Simulation summary

orthorhombic HfVW (space group Imma) was studied in SevenNet-0 (machine-learned potential), where its V/N equals 17.4 Å³/atom.

tetragonal ZnBi2TiO6 (space group P4mm) was studied in SevenNet-0 (machine-learned potential), where its V/N equals 14.1 Å³/atom.

Within MACE-MPA-0+D3(BJ) (machine-learned potential), tetragonal ZnGa2S4 (space group I-42m) is found to have a V/N of 20.7 Å³/atom.

GeSi2O6 (space group C2) (-0.75% uniaxial strain along [001]) was studied in rigid-ion Morse (force field), where its V/N equals 13.7 Å³/atom.

orthorhombic CoRu3Si8 (space group Cmmm) was studied in PBE, where its V/N equals 14.3 Å³/atom.

trigonal Cd3ZnS3Se (space group P3m1) was studied in Stillinger-Weber (force field), where its V/N equals 24.3 Å³/atom.

CsCl-type CsF was studied in r2SCAN, where its V/N equals 24.0 Å³/atom. In the lab, CsF (Fm-3m) shows a volume of 27.11 Å³/atom (diffraction).

Ga3AlAs4 (space group P3m1) (+1.2% uniaxial strain along [0001]) was studied in GFN1-xTB (tight binding), where its V/N equals 23.6 Å³/atom.

Within CHGNet 0.3.0 (machine-learned potential), ZrN (space group P63/mmc) (+0.75% uniaxial strain along [11-20]) is found to have a V/N of 12.2 Å³/atom. When unstrained ZrN (Fm-3m) is measured, the volume is 11.99 Å³/atom (diffraction).

Within PET-OMat-S (machine-learned potential), cubic GaAlSb2 (space group F-43m) is found to have a V/N of 30.1 Å³/atom.

Within PBE+D3(BJ), trigonal TaSn2S6 (space group P-3m1) is found to have a V/N of 21.1 Å³/atom.

orthorhombic AlB5P6 (space group Amm2) (at 2 GPa) was studied in GFN1-xTB (tight binding), where its V/N equals 16.2 Å³/atom.

monoclinic ScYN2 (space group C2/m) was studied in SevenNet-l3i5 (machine-learned potential), where its V/N equals 13.2 Å³/atom.

BaSc2SnO6 (space group R32) was studied in PBE+U+D3(BJ)-ATM, where its V/N equals 13.5 Å³/atom.

NbSSe (space group P-3m1) was studied in PBE+D3(BJ), where its V/N equals 19.2 Å³/atom.

Within r2SCAN, monoclinic Nb2VN3 (space group C2/m) is found to have a V/N of 10.0 Å³/atom.

trigonal MnRuCo2Pb2 (space group P-3m1) (+0.75% uniaxial strain along [1-100]) was studied in PET-OMat-S (machine-learned potential), where its V/N equals 15.9 Å³/atom.

Within PBE+D3(BJ), InGaAl2O6 (space group R3) (-3.6% biaxial strain in the (0001) plane) is found to have a V/N of 9.4 Å³/atom.

Within LDA, alpha-PbO (space group P4/nmm) (-1% biaxial strain in the (001) plane) is found to have a V/N of 18.9 Å³/atom. In experiments on unstrained PbO (P4/nmm), the volume is 19.83 Å³/atom (295 K, diffraction).

β-FeB (space group Pnma) was studied in PBE, where its V/N equals 7.9 Å³/atom. In the lab, it shows a volume of 8.23 Å³/atom (300 K, diffraction).

Within PBEsol, Pd4GeTi (space group P-6m2) is found to have a V/N of 14.8 Å³/atom.

SnZnO2 (space group P4mm) was studied in vdW-DF-cx, where its V/N equals 16.4 Å³/atom.

Within PET-MAD-S 1.6 (machine-learned potential), orthorhombic Li4CaB2O6 (space group Pnnm) (-1.5% biaxial strain in the (100) plane) is found to have a V/N of 9.7 Å³/atom.

Within PBE, monoclinic Cu3Al4 (space group C2/m) is found to have a V/N of 15.2 Å³/atom.